* La2MgSnO6 (R-3): r2SCANh volume per atom 12.8 Å^3/atom
* Au2Br7Rb (P1, no. 1): r2SCAN+rVV10 volume per atom 31.2 Å^3/atom
* CdSr2 (I4/mmm, no. 139): r²SCAN volume per atom 40.4 Å^3/atom
* trigonal Se (P3121): r2SCAN+D3 volume per atom 27.1 Å^3/atom [measured: volume = 27.26 Å³/atom (diffraction)]
* disodium tin trioxide (C2/m, no. 12): r²SCAN volume per atom 12.0 Å^3/atom
* Li3PO2F4 (I-42m): HSE06 volume per atom 12.4 Å^3/atom
* CoGe2Mn2 (Pnma, no. 62): r²SCAN volume per atom 14.3 Å^3/atom
* AuCl4Ga (C2/m, no. 12): rev-vdW-DF2 volume per atom 28.4 Å^3/atom
* sylvanite AgAuTe4: vdW-DF3-opt2 volume per atom 27.9 Å^3/atom [measured: volume = 27.76 Å³/atom (diffraction)]
* potassium red bronze (KMo3O9): r2SCAN+rVV10 volume per atom 13.2 Å^3/atom [measured: volume = 13.59 Å³/atom (diffraction)]
* BaSrTa2O7 (Immm): r²SCAN volume per atom 14.4 Å^3/atom [measured: volume = 14.35 Å³/atom (diffraction)]
* LiMgVF7 (C2221): PBE+U volume per atom 11.7 Å^3/atom